We ran PET-OMAD-S (machine-learned potential) on CdS in R3m and found that its volume is 25 Å³/atom. Experiment gives CdS (F-43m) a volume of 24.81 Å³/atom (diffraction).